Simulation summary

At the PET-OMAD-S (machine-learned potential) level, Si2S3O (C2) (+2% biaxial strain in the (010) plane) shows a lowest optical phonon frequency at Γ (imaginary shown as negative) of 102.4 cm⁻¹. According to DFT-PBEsol, Al5PAs2Sb2 (Imm2) has a lowest optical phonon frequency at Γ (imaginary shown as negative) of 53.82 cm⁻¹. At the DFT-r2SCAN level, Mg2AgInSe4 (I-42m) (P = 4 GPa) shows a lowest optical phonon frequency at Γ (imaginary shown as negative) of 33.39 cm⁻¹, an average high-frequency dielectric constant of 5.619 and an orientationally averaged refractive index in the long-wavelength limit of 2.370. According to PET-OMat-S (machine-learned potential), Mg4Zn3O7 (I4/mmm) has a lowest optical phonon frequency at Γ (imaginary shown as negative) of 87.10 cm⁻¹, a direction-averaged lattice contribution to the thermal conductivity at 300 K of 7.532 W/mK, a lattice thermal conductivity perpendicular to the c axis at 300 K of 8.813 W/mK and an orientation-averaged phonon thermal conductivity at 300 K for isotopically pure material of 7.646 W/mK. At the DFT-PBEsol level, MgCd4O5 (I4/m) (-1% biaxial strain in the (100) plane) shows a lowest optical phonon frequency at Γ (imaginary shown as negative) of 106.7 cm⁻¹. At the HSE03 level, Cu2HfP2 (P-3m1) shows a lowest optical phonon frequency at Γ (imaginary shown as negative) of 106.0 cm⁻¹. At the DFT-PBEsol level, CuAu-ordered copper aluminium disulphide (P = 9 GPa) shows a lowest optical phonon frequency at Γ (imaginary shown as negative) of 78.03 cm⁻¹, a direction-averaged lattice contribution to the thermal conductivity at 300 K of 8.432 W/mK, a lattice thermal conductivity perpendicular to the c axis at 300 K of 9.216 W/mK and an orientation-averaged phonon thermal conductivity at 300 K for isotopically pure material of 8.516 W/mK. According to SevenNet-l3i5 (machine-learned potential), Ni6GeSi2 (P-6) (remark: doubtful: it relaxed to a cell whose proportions differ from the given one's by over 8%) has a lowest optical phonon frequency at Γ (imaginary shown as negative) of 109.1 cm⁻¹. According to DFT-HSE06, TaVSn (Imma) (in the TaVGa lattice) has a lowest optical phonon frequency at Γ (imaginary shown as negative) of 63.74 cm⁻¹. According to DFT-PBEsol, WZ aluminium arsenide (-1.2% strain applied along the [0001] axis) has a lowest optical phonon frequency at Γ (imaginary shown as negative) of 64.91 cm⁻¹, a direction-averaged lattice contribution to the thermal conductivity at 300 K of 57.99 W/mK, a lattice thermal conductivity perpendicular to the c axis at 300 K of 58.43 W/mK, a c-axis lattice thermal conductivity at 300 K of 57.12 W/mK and an orientation-averaged phonon thermal conductivity at 300 K for isotopically pure material of 57.99 W/mK. As measured, unstrained AlAs (F-43m) has a thermal conductivity of 91 W/(m K) (300 K, handbook value). As measured, unstrained AlAs (sphalerite, F-43m) has a thermal conductivity of 84 W/(m K) (300 K). According to DFT-r2SCAN, rhombohedral perovskite lanthanum aluminium oxide (-3% biaxial strain parallel to (0001)) has a lowest optical phonon frequency at Γ (imaginary shown as negative) of -92.92 cm⁻¹, an average high-frequency dielectric constant of 4.453, an orientationally averaged refractive index in the long-wavelength limit of 2.110 and an extraordinary minus ordinary refractive index of -0.001. In the lab, unstrained LaAlO3 (R-3c) shows a refractive index of 2 (at 1240 nm, spectroscopic ellipsometry). In the lab, unstrained LaAlO3 (perovskite, R-3c) shows an electronic permittivity of 4.51 (single crystal, FTIR reflectivity with factorized TO-LO fit). According to rVV10, GaCl2Br (C2/m) (P = 1.5 GPa) has a lowest optical phonon frequency at Γ (imaginary shown as negative) of 18.21 cm⁻¹. According to PET-OMAD-S (machine-learned potential), InAl5As3Sb3 (P3m1) (-1.5% biaxial strain in the (11-20) plane) has a lowest optical phonon frequency at Γ (imaginary shown as negative) of 30.83 cm⁻¹. At the MACE-MPA-0 (machine-learned potential) level, BaPb3O4 (I4mm) (on the lattice of SrPb3O4) shows a lowest optical phonon frequency at Γ (imaginary shown as negative) of 47.17 cm⁻¹. According to optPBE-vdW, BaMgIn2 (Fm-3m) has a lowest optical phonon frequency at Γ (imaginary shown as negative) of 64.49 cm⁻¹. According to DFT-HSE06, CsBi2F7 (Cmmm) has a lowest optical phonon frequency at Γ (imaginary shown as negative) of -68.43 cm⁻¹. At the Tersoff (force field) level, beta-beryllium monoxide ([110] axis strained by +2%, remaining dimensions unchanged) (remark: doubtful: the cell isn't fully relaxed) shows a lowest optical phonon frequency at Γ (imaginary shown as negative) of 216.7 cm⁻¹. According to DFT (LDA), Mg2NiAu (Fm-3m) has a lowest optical phonon frequency at Γ (imaginary shown as negative) of 101.6 cm⁻¹. According to DFT (LDA), lead monosulfide (P4/nmm) has a lowest optical phonon frequency at Γ (imaginary shown as negative) of 59.14 cm⁻¹. At the DFT-r2SCAN level, MgZnGa (F-43m) shows a lowest optical phonon frequency at Γ (imaginary shown as negative) of 154.9 cm⁻¹, a λ_e-ph of 0.389 and an electron mean free path at 300 K of 14.72 nm. According to HSE06+D3, LaBrI2 (Cmcm) (-1.5% biaxial strain in the (010) plane) has a lowest optical phonon frequency at Γ (imaginary shown as negative) of 46.00 cm⁻¹. According to r2SCAN+rVV10, GeO (P63mc) has a lowest optical phonon frequency at Γ (imaginary shown as negative) of 35.99 cm⁻¹. At the MACE-MPA-0 (machine-learned potential) level, BAl2As2Sb (Pm) shows a lowest optical phonon frequency at Γ (imaginary shown as negative) of 63.59 cm⁻¹. At the DFT-r2SCAN level, Co3TlAl2 (P4/mmm) shows a lowest optical phonon frequency at Γ (imaginary shown as negative) of 79.50 cm⁻¹. At the MACE-MPA-0 (machine-learned potential) level, Hf2PtPd (Cmmm) shows a lowest optical phonon frequency at Γ (imaginary shown as negative) of -60.24 cm⁻¹. According to DFT-r2SCAN, Na2PtSe2 (Cmc2_1) has a lowest optical phonon frequency at Γ (imaginary shown as negative) of 21.66 cm⁻¹. At the DFT-HSE06 level, CaAuZn2Si (I4mm) ([100] axis strained by -3.6%, remaining dimensions unchanged) shows a lowest optical phonon frequency at Γ (imaginary shown as negative) of 94.09 cm⁻¹. According to DFT-PBEsol, RbNiBiF6 (P3) has a lowest optical phonon frequency at Γ (imaginary shown as negative) of 74.69 cm⁻¹. At the DFT-PBEsol level, PbTe2 (I4/mcm) (+6.75% shear strain between [110] and [001]) shows a lowest optical phonon frequency at Γ (imaginary shown as negative) of -31.52 cm⁻¹. At the DFT-PBEsol level, BaSrBiSbO6 (Cm) shows a lowest optical phonon frequency at Γ (imaginary shown as negative) of 24.44 cm⁻¹, an average high-frequency dielectric constant of 5.351 and an orientationally averaged refractive index in the long-wavelength limit of 2.313. At the SevenNet-l3i5 (machine-learned potential) level, Cr2Ta2C3 (C2/m) shows a lowest optical phonon frequency at Γ (imaginary shown as negative) of 91.51 cm⁻¹. According to DFT-PBEsol, Ta3Pb (Cmcm) has a lowest optical phonon frequency at Γ (imaginary shown as negative) of 42.47 cm⁻¹.